Calculated properties

At the r2SCAN+D3(BJ) level, P_i^{×} in SrGeP2O8 (C2/c, #15) (periodic cell with 48 atoms) (remark: doubtful) shows a calculated largest gap near E_F of 1.691 eV.
At the DFT-HSE06 level, V_Se^{×} (site 3 of 5) in MgZn5SSe5 (Cm, #8) (periodic cell with 36 atoms) (remark: doubtful: the k-mesh, or the interpolation on it, may be too coarse) shows a calculated largest gap near E_F of 2.589 eV and a calculated energy of the lowest unoccupied state relative to the highest occupied state of 2.589 eV.
According to r2SCAN+D3(BJ), AlBN2 (Imm2, #44) has a calculated largest gap near E_F of 2.952 eV and a calculated energy of the lowest unoccupied state relative to the highest occupied state of 2.952 eV.
According to DFT-HSE06, Au substituting for Zn in ZnPbF6 (R-3) (1 in 4) (remark: doubtful) has a calculated largest gap near E_F of 1.658 eV.
At the DFT-PBEsol level, Sb_Pb in LiGaPb2O6 (P-31m, #162) (1 in every 6 substituted) shows a calculated largest gap near E_F of 0.535 eV and a calculated energy of the lowest unoccupied state relative to the highest occupied state of 0.000 eV.
According to DFT-HSE06, Te_Se (next to 1 Ga) in LaGaSe2 (Pm, #6) (4.17% Te doping) has a calculated largest gap near E_F of 0.953 eV and a calculated energy of the lowest unoccupied state relative to the highest occupied state of 0.953 eV.
At the DFT-HSE06 level, Ag_Cd (site 2 of 3) in Cd5SSe4 (I-4m2, #119) (1 in every 15 substituted) shows a calculated largest gap near E_F of 1.357 eV and a calculated energy of the lowest unoccupied state relative to the highest occupied state of 0.000 eV.
At the r2SCANh level, Se_O (site 1 of 2) in CdTlN3O6 (R3, #146) (4.17% Se doping) shows a calculated largest gap near E_F of 2.463 eV and a calculated energy of the lowest unoccupied state relative to the highest occupied state of 2.463 eV.
According to DSH, In2Ga3N5 (Imm2, #44) has a calculated largest gap near E_F of 1.949 eV and a calculated energy of the lowest unoccupied state relative to the highest occupied state of 1.949 eV. Measurements on In2Ga3N5 (alloy, P63mc) find a band gap of 2.05 eV (film, optical transmission).
According to DFT-HSE06, NaGeP (P6_3mc, #186) has a calculated largest gap near E_F of 1.130 eV and a calculated energy of the lowest unoccupied state relative to the highest occupied state of 1.130 eV.
According to HSE12, As_Se (site 2 of 2) in Pb3SSeTe (P3m1, #156) (1 in every 6 substituted) has a calculated largest gap near E_F of 0.790 eV and a calculated energy of the lowest unoccupied state relative to the highest occupied state of 0.000 eV.
According to HISS, Al5Sb3Se3 (Pmm2) has a calculated largest gap near E_F of 1.743 eV and a calculated energy of the lowest unoccupied state relative to the highest occupied state of 1.743 eV.
At the DFT-HSE06 level, Bi6TeO12 (R-3, #148) shows a calculated largest gap near E_F of 3.815 eV and a calculated energy of the lowest unoccupied state relative to the highest occupied state of 3.815 eV.
At the DFT-HSE06 level, GeSi15 (Pmm2, #25) shows a calculated largest gap near E_F of 1.085 eV and a calculated energy of the lowest unoccupied state relative to the highest occupied state of 1.085 eV.
According to optB88-vdW, Te substituting for I in LaFBrI (R3m) (1 in 7) has a calculated largest gap near E_F of 2.059 eV and a calculated energy of the lowest unoccupied state relative to the highest occupied state of 0.000 eV.
At the B3LYP level, F_i^{×} in ScAl2N3 (Cm, #8) (periodic cell with 36 atoms) shows a calculated largest gap near E_F of 3.145 eV, a calculated energy of the lowest unoccupied state relative to the highest occupied state of 1.897 eV, a net μ_spin per cell of 1 Bohr magnetons and a largest local magnetic moment (spin contribution) of 0.465 Bohr magnetons.
According to HSE12s, Pt_Zn in zinc telluride (1 in every 16 substituted) has a calculated largest gap near E_F of 1.197 eV. Measurements on undoped ZnTe (F-43m) find a band gap of 2.26 eV (bulk).
According to DFT-HSE06, P_As (next to 3 Al and 1 In) in In2Al4As3Sb3 (P1, #1) (1 in every 6 substituted) has a calculated largest gap near E_F of 1.033 eV and a calculated energy of the lowest unoccupied state relative to the highest occupied state of 1.033 eV.
At the AM05 level, Si_N (site 2 of 2) in beta-germanium nitride (1 in every 16 substituted) shows a calculated largest gap near E_F of 1.852 eV and a calculated energy of the lowest unoccupied state relative to the highest occupied state of 0.000 eV.
According to DFT-r2SCAN, In4Al3P2As5 (P1, #1) has a calculated largest gap near E_F of 1.210 eV and a calculated energy of the lowest unoccupied state relative to the highest occupied state of 1.210 eV.
At the DFT-HSE06 level, V_O^{×} (site 4 of 4) in NaNpCO5 (Pmn2_1, #31) (periodic cell with 32 atoms) (remark: doubtful) shows a calculated largest gap near E_F of 3.680 eV.
According to DD-r2SCANH, copper(I) tetracyanoborate (P-43m, #215) has a calculated largest gap near E_F of 6.298 eV and a calculated energy of the lowest unoccupied state relative to the highest occupied state of 6.298 eV.
According to HISS, V_S^{×} (site 1 of 2) in a sheet of ZrS2Br2 (periodic cell with 30 atoms) has a calculated largest gap near E_F of 2.945 eV and a calculated energy of the lowest unoccupied state relative to the highest occupied state of 2.945 eV.
According to DFT-r2SCAN, wattersite (CrHg5O6) has a calculated largest gap near E_F of 1.227 eV and a calculated energy of the lowest unoccupied state relative to the highest occupied state of 1.227 eV.
According to DSH, wolframite-type magnesium molybdate has a calculated largest gap near E_F of 5.213 eV and a calculated energy of the lowest unoccupied state relative to the highest occupied state of 5.213 eV. When MgMoO4 (C2/m) is measured, the optical gap is 4.97 eV (the energy at which the edge's Urbach tails converge, from 100 to 500 K, by optical absorption, on a single crystal).
At the N12-SX level, Cd6SSe2Te3 (P-4m2, #115) shows a calculated largest gap near E_F of 1.348 eV and a calculated energy of the lowest unoccupied state relative to the highest occupied state of 1.348 eV.
According to DFT-HSE06, a neutral Se vacancy (next to 3 Cd and 1 Zn) in CdZnSe2 (Pmn21) (32-atom cell) has a calculated largest gap near E_F of 2.417 eV and a calculated energy of the lowest unoccupied state relative to the highest occupied state of 2.417 eV. Measurements on undoped CdZnSe2 (alloy, F-43m) find a band gap of 2.1 eV (experimental value quoted from Adachi's 2009 compilation).
According to DFT-HSE06, Fr4TlF5 (I4, #79) has a calculated largest gap near E_F of 5.705 eV and a calculated energy of the lowest unoccupied state relative to the highest occupied state of 5.705 eV.
At the DFT-HSE06 level, Ce_Sr (4-fold site) in strontium hafnate (Cmcm, #63) (1 in every 8 substituted) (remark: doubtful) shows a calculated largest gap near E_F of 3.784 eV, a net μ_spin per cell of 1.25 Bohr magnetons and a largest local magnetic moment (spin contribution) of 1.023 Bohr magnetons. As measured, undoped SrHfO3 (cubic perovskite, Pm-3m) has a band gap of 6.1 eV.
According to DFT-HSE06, S_Te (site 5 of 6) in Mg3CdZn2Te6 (P1, #1) (1 in every 24 substituted) has a calculated largest gap near E_F of 2.401 eV and a calculated energy of the lowest unoccupied state relative to the highest occupied state of 2.401 eV.
At the DFT-r2SCAN level, Hf_Lu in LuCuPbSe3 (Cmcm, #63) (1 in every 6 substituted) shows a calculated largest gap near E_F of 1.033 eV and a calculated energy of the lowest unoccupied state relative to the highest occupied state of 0.000 eV.
According to mBJ, K2TeI4 (I4/mmm, #139) has a calculated largest gap near E_F of 1.931 eV and a calculated energy of the lowest unoccupied state relative to the highest occupied state of 1.931 eV.